Simulation summary

GGA-PBEsol gives NiFeCr6 in Pm-3 a calculated band gap of 0.00 eV.

PBEsol+D3(BJ) gives Cd2CaAs2 in P-3m1 (remark: without LO-TO splitting) a highest zone-center phonon of 200 cm⁻¹.

PBEsol0 gives perovskite RbMnF3 in Pm-3m (remark: not the ground state) a calculated band gap of 4.80 eV.

Measurements on PbS0.5Se0.5 (alloy, Fm-3m) find a band gap of 0.33 eV (300 K). GGA-PBEsol gives ordered PbS0.5Se0.5 in R-3m a calculated smallest direct gap of 0.356 eV.

PBE+D3(BJ) gives Pt2TiS6 in P-3m1 a volume of 17.9 Å³ per atom.

CHGNet 0.3.0 (machine-learned potential) gives Zn4InScO7 in P63/mmc (+3% biaxial strain in the (0001) plane) a volume of 13.2 Å³ per atom.

r2SCAN meta-GGA predicts that TiZr2Pb3O9 in Amm2 (ε_biax = -3% in the (100) plane) has a calculated band gap of 3.08 eV.

SevenNet-l3i5 (machine-learned potential) predicts that Mg4SeTe3 in P3m1 has a volume of 32.5 Å³ per atom.

non-SCC DFTB (tight binding) gives alpha-quartz SiO2 in P3221 (-2% biaxial strain in the (0001) plane) an energy relative to the unstrained cell of 2.419 meV/atom and a mean in-plane stress, positive in tension of -1.655 GPa.

GFN1-xTB (tight binding) gives PtS2 in P-3m1 (ε_biax = -1% in the (0001) plane) a lowest optical phonon at the zone centre (negative if imaginary) of -291.7 cm⁻¹.

r2SCAN meta-GGA gives AlGaIn2O6 in R3 (ε_biax = +4.5% in the (10-10) plane) a calculated band gap of 2.26 eV.

GGA-PBEsol predicts that ordered In0.5Ga0.5P in Pmn2_1 has a volume of 23.1 Å³ per atom.

GGA-PBEsol predicts that ilmenite NaSbO3 in R-3 has a bulk modulus of 78 GPa.

GGA-PBE predicts that Y2GeSiO7 in Cm has an electron effective mass of 0.49 electron masses.

In experiments on unstrained NbLaBa2O6 (C2/m), the volume is 16.10 Å³/atom (diffraction). PET-OMAD-S (machine-learned potential) predicts that NbLaBa2O6 in C2/m (ε_biax = -2% in the (001) plane) has a volume of 15.8 Å³ per atom.

GGA-PBEsol gives CuInSn2P4 in I-4 (+1.2% uniaxial strain along [001]) a lattice constant a of 5.670 Å, a lattice constant c of 11.52 Å, a density of 4.838 g/cm³, a mean distance to the nearest neighbour of 2.375 Å, a shortest distance from P to its first shell of neighbours of 2.277 Å and a longest distance from P to its first shell of neighbours of 2.549 Å.

GGA-PBE predicts that InBAlAs3 in Imm2 (remark: doubtful: the gap is so narrow that the bands may be crossed or inverted) has a calculated smallest direct gap of 0.108 eV.

r2SCAN meta-GGA gives ordered Ge0.5Si0.5N in P3m1 a hole mass (harmonic mean over directions) of 0.529 m_e.

GGA-PBEsol predicts that PbMg in Pmma (+1% [010] uniaxial strain) has a volume of 25.3 Å³ per atom.

GGA-PBE gives ordered W0.5Mo0.5N in P6_3/mmc (ε_biax = +0.75% in the (0001) plane) a lattice constant a of 2.876 Å, a lattice constant c of 11.47 Å, a density of 12.44 g/cm³, a mean distance to the nearest neighbour of 2.183 Å, a shortest distance from N to its first shell of neighbours of 2.172 Å and a longest distance from N to its first shell of neighbours of 2.217 Å.

DFT-LDA gives In3AlAs4 in Cm (remark: doubtful: the gap is so narrow that the bands may be crossed or inverted) a calculated smallest direct gap of 0.139 eV.

PBE+D3(BJ) predicts that TaWMo2S8 in Pmm2 (+1.6% uniaxial strain along [001]) has a density of states within about 0.4 eV of the Fermi level of 0.226 states/eV per atom, an energy relative to the unstrained cell of 2.842 meV/atom and a uniaxial stress, positive in tension of 3.325 GPa.

GGA-PBEsol gives In2GeSiO7 in Cm (remark: doubtful) a hole mass (harmonic mean over directions) of 2.304 m_e.

r2SCAN meta-GGA gives NbTaS5 in P1 a density of 4.445 g/cm³, a mean distance to the nearest neighbour of 2.388 Å, a lattice constant a of 8.542 Å, a lattice constant b of 8.586 Å, a lattice constant c of 8.796 Å and a mean distance from the S site to its first shell of neighbours of 2.486 Å.